We ran r²SCAN+rVV10 on TmO2H2Cl in P21/m and found that its c-axis phonon thermal conductivity κph at T = 300 K (Boltzmann transport equation, r²SCAN meta-GGA) is 3.29 W/m-K.
When Rh6LiB4 in P-6m2 is calculated with r2SCAN, the cell volume per atom is 10.9 Å³/atom.
We ran r²SCAN+rVV10 on KSbTe in P4/nmm and found that its mass density is 4.48 g cm⁻³, its formation energy with respect to competing phases is 263 meV/atom, its cohesive energy (E_coh) is 2.53 eV per atom and its DOS at the Fermi level is 0.33 per eV per atom.
When KH2ClF6 in C2/m is calculated with HSE06, the magnetic moment per atom is 0.00 μ_B/atom.
When HgKSb in P63/mmc is calculated with r²SCAN+rVV10, the energy width of the hyperbolic regime is 0.00 eV, the metric chroma (C*) is 7, the CIELAB L* is 71, the CIELAB red–green component is -6, the b* (yellowness/blueness) is -4 and the integrated solar absorptance A_sol of an optically flat surface is 63 %.
When AuRbBr3 in C2/m is calculated with r²SCAN+rVV10, the mass density is 5.33 g cm⁻³, the formation energy with respect to competing phases is -6 meV/atom and the cohesive energy (E_coh) is 2.78 eV per atom.
We ran r2SCAN on Ca2HoTaO6 in P21/c and found that its cell volume per atom is 13.0 Å³/atom.
We ran r2SCAN on NaOCN in R3m and found that its cell volume per atom is 14.3 Å³/atom. Measurements on NaOCN (R3m) find a volume of 13.93 Å³/atom (diffraction).